Computed values

[r²SCAN] triclinic bismuth tantalate (remark: without LO-TO splitting): highest zone-center phonon = 913 cm⁻¹
[r²SCAN+rVV10] Cs2Tb6N2Te7 (C2/m) (remark: without LO-TO splitting): highest zone-center phonon = 575 cm⁻¹
[r²SCAN+U] monoclinic Cr₃(PO₄)₂ (chromium(II) phosphate) (P2₁/c) (remark: without LO-TO splitting): highest zone-center phonon = 1193 cm⁻¹
[r²SCAN+U] FeVSbO6 (P42nm) (remark: without LO-TO splitting): highest zone-center phonon = 785 cm⁻¹
[r²SCAN] tetragonal TaPd (P4/nmm) (remark: without LO-TO splitting): highest zone-center phonon = 198 cm⁻¹
[r²SCAN+rVV10] orthorhombic AgScSnSe₄ (Imma) (remark: without LO-TO splitting): highest zone-center phonon = 274 cm⁻¹
[r²SCAN+rVV10] rhombohedral TlNdSe₂ (R3̄m) (remark: without LO-TO splitting): highest zone-center phonon = 161 cm⁻¹
[r²SCAN+rVV10] orthorhombic BaSrMgAs₂ (Cmc2₁) (remark: without LO-TO splitting): highest zone-center phonon = 274 cm⁻¹
[r²SCAN+rVV10] Y3Ag3ZrTe8 (R-3m) (remark: has imaginary modes; without LO-TO splitting): highest zone-center phonon = 186 cm⁻¹
[r²SCAN+U] TiNbF6 (I4/mmm) (remark: has imaginary modes; without LO-TO splitting): highest zone-center phonon = 547 cm⁻¹
[r²SCAN] orthorhombic CoSbS₃ (Pnma) (remark: without LO-TO splitting): highest zone-center phonon = 378 cm⁻¹
[r²SCAN] monoclinic Rb₃CuO₂ (P2₁/c) (remark: without LO-TO splitting): highest zone-center phonon = 632 cm⁻¹
[r²SCAN] monoclinic ordered MgSiAs₀.₅P₁.₅ (C2) (remark: without LO-TO splitting): highest zone-center phonon = 475 cm⁻¹
[r²SCAN+U+rVV10] monoclinic C₁₀H₁₈MnN₄O₁₀ (C2/m) (remark: without LO-TO splitting): highest zone-center phonon = 3482 cm⁻¹
[r²SCAN+rVV10] BaS2 (C2/c) (remark: without LO-TO splitting): highest zone-center phonon = 471 cm⁻¹; vs measured: BaS2 (C2/c): highest zone-centre phonon = 474 cm⁻¹ (nanostructure, Raman)
[r²SCAN] ZnPdScO4 (C2/c) (remark: without LO-TO splitting): highest zone-center phonon = 619 cm⁻¹
[r²SCAN+U] rhombohedral Zn₂FeV₃O₈ (R3̄m) (remark: has imaginary modes; without LO-TO splitting): highest zone-center phonon = 702 cm⁻¹
[r²SCAN+U] BaCoTeO5 (C2/c) (remark: has imaginary modes; without LO-TO splitting): highest zone-center phonon = 772 cm⁻¹
[r²SCAN+U] BaVF5 (C2/c) (remark: without LO-TO splitting): highest zone-center phonon = 568 cm⁻¹
[r²SCAN+U] CaSnVO5 (C2/c) (remark: has imaginary modes; without LO-TO splitting): highest zone-center phonon = 826 cm⁻¹
[GGA-PBEsol] rhombohedral Gd₃ScO₆ (R3̄) (remark: without LO-TO splitting): highest zone-center phonon = 607 cm⁻¹
[r²SCAN] Ag2CdSiSe2S2 (Fmm2) (remark: without LO-TO splitting): highest zone-center phonon = 468 cm⁻¹
[r²SCAN+U] rhombohedral NiMnF₆ (R3̄) (remark: without LO-TO splitting): highest zone-center phonon = 616 cm⁻¹
[r²SCAN] BaSF6 (C2) (remark: without LO-TO splitting): highest zone-center phonon = 755 cm⁻¹